Computed values

Task: estimate the LAK result for SnO2 (P6222).
Answer: theoretical minimum direct energy gap 2.688 eV
In experiments on SnO2 (rutile, P42/mnm), the band gap is 3.8 eV (powder, UV-vis-NIR diffuse reflectance).

Q: What does GFN1-xTB (tight binding) give for graphite (C) (#194) (biaxial ε_∥ = +2%, (0001) plane)?
A: The strain energy per atom is 30.22 meV per atom and the avg. in-plane stress (+ = tension) is 27.16 GPa.

Task: estimate the DFT-PBE result for a two-dimensional structure of MoTe2 (both in-plane lattice constants changed by +3%).
Answer: E_vac − E_CBM 4.15 eV

Task: estimate the DFT-PBE result for HfTiO4 (#31) (at 2 gigapascals).
Answer: maximum first-shell bond length around titanium 2.025 angstrom and (V − V_0)/V_0 -0.941 %

Q: What does DFT-PBE give for RbAu3Se2 (#164) (+0.75% uniaxial deformation along [0001])?
A: The strain energy per atom is 0.014 meV per atom and the uniaxial tensile stress (negative in compression) is 0.039 GPa.

Q: What does DFT-PBEsol give for monoclinic CoGe (C2/m) (+4.5% biaxial strain in the (001) plane)?
A: The density of electronic states g(E) within roughly 0.2 eV on either side of the Fermi level is 0.782 states/eV per atom.

Q: What does DFT-PBE give for rock-salt SiC (Fm-3m) (+3.6% uniaxial strain along [111], other dimensions held)?
A: The lowest optical phonon frequency at Γ (imaginary shown as negative) is 306.9 cm⁻¹.

Q: What does DFT (r2SCAN) give for a two-dimensional structure of Sn2GeTe4Se2?
A: The density of electronic states g(E) within roughly 0.2 eV on either side of the Fermi level is 0.331 states/eV per atom.

Task: estimate the r2SCAN+D3(BJ)-ATM result for zinc-blende BSb.
Answer: average volume per atom 17.9 Å³ per atom

Task: estimate the DFT-PBE result for Ni3Cu3Sn2 (#6).
Answer: lattice constant a 4.558 angstrom, b 4.346 angstrom, cell length c 5.526 angstrom, density 9.164 g/cm^3, avg. NN distance r_NN 2.586 angstrom and conventional unit-cell parameter β 90.10 °

Task: estimate the HSEsol result for wurtzite BeTe (#186).
Answer: theoretical band gap 2.88 eV
In the lab, BeTe (F-43m) shows a band gap of 2.8 eV.

Q: What does DFT-PBE give for RhAl (#156)?
A: The density of electronic states g(E) within roughly 0.2 eV on either side of the Fermi level is 0.704 states/eV per atom and the average Fermi velocity is 4.599 10⁵ m/s.

Task: estimate the DFT (r2SCAN) result for Sr2AlTaO6 (P4/mmm) (at 6 GPa).
Answer: average volume per atom 11.7 Å³ per atom

Task: estimate the MACE-MPA-0 (machine-learned potential) result for MgZrO3 (#161).
Answer: average volume per atom 11.9 Å³ per atom

Task: estimate the DFT (LDA) result for TaIrCoNi (#47).
Answer: net spin moment 0.09 μB/atom

Task: estimate the DFT-PBEsol result for wurtzite CdS.
Answer: average volume per atom 24.6 Å³ per atom
In experiments on it, the volume is 25.12 Å³/atom (diffraction).